## GdCo2Si2 in P4/mmm, on the lattice of GdIr2Si2
mBEEF results
net spin moment: 0.2 Bohr magnetons per atom

## Co3NCl2I in Pm
r2SCAN+rVV10 results
remark: doubtful: two programs disagree under rVV10
net spin moment: 0.7 Bohr magnetons per atom

## cubic Co$_8$N in Fm$\bar{3}$m
optB86b-vdW results
net spin moment: 1.2 Bohr magnetons per atom

## full-Heusler MnCo$_2$Si, (001)-plane biaxial strain: +0.5%
PBEsol+SOC results
net spin moment: 1.2 Bohr magnetons per atom
experiment: unstrained MnCo2Si (L2_1 full Heusler, Fm-3m): saturation moment per atom 1.248 μB (100 K, SQUID magnetometry)

## Fe2PtPd in P4/mmm
DFT-HSE06 results
net spin moment: 1.9 Bohr magnetons per atom

## tetragonal Fe$_2$Co$_3$Pd in P4mm, with the lattice vectors of Fe$_2$Co$_3$Ni
DFT-HSE06 results
remark: doubtful: the cell isn't fully relaxed
net spin moment: 2.0 Bohr magnetons per atom

## cubic Co$_2$CuAl in Fm$\bar{3}$m, with the lattice vectors of Rh$_2$CuAl
DFT-HSE06 results
net spin moment: 0.9 Bohr magnetons per atom

## trigonal TiReSeTe$_3$ in P3m1
r2SCAN+rVV10 results
remark: doubtful
net spin moment: 0.1 Bohr magnetons per atom